| formula | space group | case | theory | remark | magnetic moment [μB/atom] | experiment |
|---|---|---|---|---|---|---|
| FeCoPtNi (110) | P4mm | 7.3 Å thick film | DFT-r2SCAN | - | 1.5 | - |
| MnZrO$_3$ | R3c | - | DFT-PBEsol | not the ground state | 1.0 | - |
| NiFe (11$\bar{2}$0) | P$\bar{6}$m2 | 6.2 Å thick film | r²SCAN+rVV10 | - | 1.9 | - |
| Pd$_2$Ni$_3$ | - | (100)-cut slab, ≈7-Å-thick layer, film plane {211} in the underlying cubic frame, outermost Pd exchanged for Pt | DFT-PBE | - | 0.6 | - |
| MnFeTe$_2$ | P$\bar{4}$m2 | - | rev-vdW-DF2 | - | 1.0 | - |
| 2H-barium cobaltite | P6$_3$/mmc | - | DFT-PBEsol | - | 0.2 | - |
| Co$_4$Cu (001) | Immm | 18.2 Å thick film | DFT-r2SCAN | - | 1.4 | - |
| Fe$_3$Co | Cmmm | - | DFT (LDA) | - | 2.2 | Fe0.75Co0.25 (alloy, Im-3m): saturation moment per atom 2.45 μB (magnetization) |
| nickel phosphorus trisulfide (NiPS$_3$) | - | two-dimensional (2D) nanosheet | optB86b-vdW | not the ground state | 0.4 | - |
| Pt$_2$Ni | - | (0001)-cut slab, film thickness ~13 Å, {111}-oriented with respect to the parent cubic axes | DFT-PBEsol | - | 0.5 | - |
| Tl$_2$NiSnTe$_4$ (100) | I$\bar{4}$2m | 8.4 Å thick film | DFT-PBEsol | - | 0.2 | - |
| RuFe2Ni | P4/mmm | (110) surface, 8.4 Å film | DFT-PBE | - | 1.7 | - |